Simulation summary

Ga3NPSb (space group P3m1) (at 8 GPa) was studied in DFT (PBEsol), where its mean atomic volume equals 17.8 Å^3/atom.
Within PET-MAD-S 1.6 (machine-learned potential), ordered Ga0.875Al0.125 (space group Fm-3m) is found to have a mean atomic volume of 17.3 Å^3/atom.
Within r2SCAN+SOC, ordered In1.5Ga0.5NAs (space group Cm) is found to have a mean atomic volume of 19.8 Å^3/atom.
Within PET-OMat-S (machine-learned potential), Co2RuSn (space group Fm-3m) is found to have a mean atomic volume of 14.0 Å^3/atom.
In experiments on ZnS (P63mc), the volume is 19.81 Å³/atom (4-layer polytype, diffraction). 4H-zinc sulfide (space group P63mc) was studied in DFT (PBEsol), where its mean atomic volume equals 19.2 Å^3/atom.
Within MACE-MPA-0 (machine-learned potential), Mo2Ag2Cu (space group I4mm) is found to have a mean atomic volume of 15.7 Å^3/atom.
Within PET-OMat-S (machine-learned potential), AuCa2Cu3 (space group Cm) is found to have a mean atomic volume of 19.6 Å^3/atom.
Within SevenNet-l3i5 (machine-learned potential), VPd5 (space group Cmmm) is found to have a mean atomic volume of 15.0 Å^3/atom.